HfNbO6Pb2 (R3m, rhombohedral) / SevenNet-l3i5 (machine-learned potential) / E_form: -2.22 eV/atom
MnFePtNi9 (P3m1) / DFT (PBE) / mean density of states in a window of roughly ±0.4 eV centred on EF: 1.072 states/eV per atom / spin polarization near the Fermi level: -42.30 % / maximum site-projected spin moment: 3.238 μ_B
B3N4Sc (Cm, monoclinic) / DFT (PBEsol) / average nearest-neighbor distance at the 4-coordinate B site: 1.693 Å
Nb2O8ScY (P2, monoclinic), -0.75% isotropic strain within the (001) plane / MACE-MPA-0 (machine-learned potential) / volume per atom: 12.5 A^3/atom
B2 CoFe (Pm-3m, cubic), at p = 15 GPa / r2SCAN meta-GGA / mean density of states in a window of roughly ±0.2 eV centred on EF: 0.399 states/eV per atom / mean Fermi velocity ⟨vF⟩: 6.049 10⁵ m/s / maximum site-projected spin moment: 2.951 μ_B [lab value: CoFe (Pm-3m) at ambient pressure: ordered moment = 2.8 μB (for Fe, ordered alloy, approximate, neutron diffraction and magnetization)]
AlN, -0.5% isotropic strain within the (0001) plane / DFT (PBEsol) / strain perpendicular to the (0001) plane: 0.295 %
cubic perovskite F3KNi (Pm-3m, cubic), -0.75% isotropic strain within the (001) plane / PBEsol+U (remark: not the ground state) / calculated band gap Eg: 3.27 eV [lab value: unstrained F3KNi (cubic perovskite, Pm-3m): band gap = 6.2 eV (approximate value)]
fcc Nb / DFT-LDA / volume per atom: 17.6 A^3/atom [lab value: Nb (Im-3m): volume = 18.56 Å³/atom (diffraction)]